Calculated properties

- tetragonal Al3 As2 P1 in I4̄m2, neutral Al_As defect, 30-atom simulation cell, with respect to the elemental phases: MS2 (remark: doubtful: it includes the strain energy of another functional's geometry) defect formation enthalpy ΔHf 4.01 eV
- MgZnSnO4 in Pmc21: r2SCAN meta-GGA mh* (harmonic average over directions) 3.944 mₑ
- Ga1 S1, sheet: DFT (PBE) calculated energy gap 2.58 eV
- (112̄0)-oriented trigonal Al1 Ga2 N3 surface in P3m1, 4.8 Å thick: WC calculated direct gap Eg,dir 1.363 eV [experiment: Al1 Ga2 N3 (alloy, P63mc): band gap = 4.09 eV (film, photoluminescence peak)]
- SnGeS2 in P21/m, sheet, 1 layer: DFT-LDA mh* (harmonic average over directions) 0.438 mₑ
- rhombohedral Al1 P1 Pt2 Ti2 in R3m, Ir_Pt defect (next to 1 Al, 3 P and 4 Ti), 1/8 substitution: PET-OMat-S (machine-learned potential) energy of substitution 0.02 eV
- trigonal Au1 Cu1 In2 in P3̄m1: DFT (PBEsol) unit cell dimension a 4.202 Å, c-axis length 5.214 Å, crystal density 10.21 g/cc, average nearest-neighbor distance 2.653 Å, smallest interatomic separation 2.607 Å
- trigonal Al2 Ga3 N6 Sc1 in P3m1: DFT-LDA (remark: doubtful: it includes the strain energy of another functional's geometry) ΔEf -1.27 eV per atom
- rutile SnO2 in P42/mnm, (001) surface, 4.8 Å film: DFT (PBEsol) surface energy σ 2.15 J/m²
- orthorhombic As2 Na2 Pd1 in Cmcm: PET-OMat-S (machine-learned potential) ΔEf -0.42 eV per atom
- Mg2SSe in P3m1, (11-20) surface, 8.3 Å film: DFT (PBE) surface energy σ 0.45 J/m²
- triclinic Al5 C3 Ga7 in P1: DFT (PBE) crystal density 3.692 g/cc, average nearest-neighbor distance 2.094 Å, unit cell dimension a 7.343 Å, lattice constant b 7.349 Å, c-axis length 7.358 Å, mean nearest-neighbour (NN) separation for gallium 2.283 Å
- Au4Al5Ga3 in P-43m: DFT (PBE) density of states within about 0.4 eV of the Fermi energy 0.292 states/eV per atom
- hexagonal Hf1 Se2 Te2 W1 in P6̄m2: DFT-LDA density of states within about 0.4 eV of the Fermi energy 0.441 states/eV per atom
- (010)-oriented orthorhombic Ge1 N2 Sn1 surface in Ima2, 11.5 Å thick: HSE06+D3(BJ) E_vac − E_CBM 3.56 eV
- alpha-GeSe in Pnma: rev-vdW-DF2 unit cell dimension a 10.97 Å, lattice constant b 3.884 Å, c-axis length 4.390 Å, crystal density 5.381 g/cc, average nearest-neighbor distance 2.589 Å, mean layer spacing 5.488 Å [experiment: a = 10.833, b = 3.836, c = 4.395 Å (orthorhombic alpha-GeSe, single crystal, 250.7 K, Pnma setting, single-crystal XRD, on the paper's own axes), density = 5.6 g/cm³ (orthorhombic, 298 K)]